Computed values

Crystal & Symmetry & System & Theory & Remark & Result & experiment \\
\hline
Na$_2$CuGaF$_6$ & C2/m & - & r2SCAN & without LO-TO splitting & highest Γ-point phonon frequency 567 cm-1 & - \\
ordered AuSn$_{0.5}$Ge$_{0.5}$As & P1 & - & PBEsol & - & average volume per atom 22.9 Å³/atom & - \\
RbPbSbBr$_4$Cl$_2$ & C2 & - & vdW-DF3-opt1 & - & calculated band-gap energy 2.69 eV & - \\
MgIn$_2$SnO$_6$ & R3 & ε_[1$\bar{1}$00] = +1%, uniaxial & r2SCAN & - & static relative permittivity 11.3 & - \\
Sc$_2$InAl$_3$N$_6$ & P$\bar{3}$m1 & (0001) biaxial strain, ε = -0.8% & WC & - & calculated band-gap energy 1.11 eV & - \\
ZrSiO4 & I-4m2 & - & PBEsol & - & lowest zone-centre optic mode frequency (negative when imaginary) 48.84 cm-1 & - \\
AlGa3N2P2 & P3m1 & - & MACE-MPA-0 (machine-learned potential) & - & lowest zone-centre optic mode frequency (negative when imaginary) 65.18 cm-1 & - \\
LiO$_8$ & C2/m & - & HSE06+D3(BJ) & - & mean density of states in a window of roughly ±0.2 eV centred on E$_F$ 0.195 states/eV per atom & - \\
barium hexafluoroiridate(IV) & R$\bar{3}$m & - & PBEsol & - & net magnetic moment μ 0.12 μ_B/atom & - \\
ordered Ge$_{0.3}$Si$_{0.7}$ & R3m & +1.5% biaxial (0001) strain at constant perpendicular cell length & HSE06 & - & calculated E$_g$ (direct) 1.522 eV; E(ε) − E(0) 6.631 meV atom⁻¹; half-trace of the in-plane stress tensor (compression negative) 3.283 GPa & - \\
Ca$_2$La$_4$Sn$_2$CN & I4/mmm & - & WC & - & formation energy -0.84 eV atom⁻¹ & - \\
ordered CdS$_{0.2}$Se$_{0.6}$Te$_{0.2}$ & Imm2 & - & Stillinger-Weber (force field) & - & average volume per atom 28.3 Å³/atom & - \\
Pt$_2$B & P4/mmm & - & SevenNet-l3i5 (machine-learned potential) & - & average volume per atom 13.4 Å³/atom & - \\
AuBiO$_4$ & I$\bar{4}$ & - & PBEsol & doubtful: the cell is unstable against strain in DFT & single-crystal elastic constant C11 80.56 GPa; single-crystal elastic constant C12 -11.90 GPa; single-crystal elastic constant C13 28.93 GPa; single-crystal elastic constant C33 42.67 GPa; single-crystal elastic constant C44 7.14 GPa & - \\
ordered InP$_{0.25}$As$_{0.25}$Sb$_{0.5}$ & Pmm2 & (001) biaxial strain, ε = -0.5% & PET-OMat-S+D3(BJ) (machine-learned potential) & - & E(ε) − E(0) 0.306 meV atom⁻¹; half-trace of the in-plane stress tensor (compression negative) -0.314 GPa & - \\
Rb$_2$K$_2$BeAs$_2$ & R$\bar{3}$m & - & PBE0 & - & Voigt–Reuss–Hill shear modulus 5.81 GPa; Young's modulus (Voigt–Reuss–Hill average) 15.56 GPa; single-crystal elastic constant C11 28.13 GPa; single-crystal elastic constant C12 10.05 GPa; single-crystal elastic constant C13 7.33 GPa; single-crystal elastic constant C33 39.10 GPa & - \\
Sn2Ge7CSi2 & P1 & - & r2SCAN & - & average volume per atom 21.9 Å³/atom & - \\
gold & R$\bar{3}$m & - & PET-OMAD-S (machine-learned potential) & - & Debye temperature from elastic wave velocities 145.0 K & Au (Fm-3m): Debye temperature 165 K (compiled low-temperature limit) \\
Rb$_4$AgH$_5$ & R$\bar{3}$m & lattice fixed to that of Rb$_4$KH$_5$ & optB88-vdW & - & calculated band-gap energy 1.09 eV & - \\
Sr$_4$Sb$_3$AsH$_4$ & Cm & - & r2SCAN & - & electron effective mass 0.41 mₑ & - \\
Ge7C & Amm2 & -0.8% biaxial strain in the (001) plane & SOGGA & - & average volume per atom 19.4 Å³/atom & - \\
Ca$_2$MgTe$_3$ & Immm & - & PBEsol & - & static relative permittivity 21.1 & - \\
ordered LaSn$_{0.75}$Ge$_{0.25}$ & Cm & - & SevenNet-l3i5 (machine-learned potential) & - & bulk modulus B$_0$ 51 GPa & - \\
MgScRuCu & F$\bar{4}$3m & - & PBEsol & - & average volume per atom 15.4 Å³/atom & - \\